GaCuLa4 [#123] by BEEF-vdW -> V/N 30.0 Å³ per atom
CuLaAg [#129] by MS0 -> V/N 22.2 Å³ per atom
Cu [R-3m] by HSE12 -> V/N 12.0 Å³ per atom [lab value: Cu (Fm-3m): volume = 11.60 Å³/atom (diffraction)]
MoV2N3 [#155] by PET-OMAD-S (machine-learned potential) -> V/N 8.9 Å³ per atom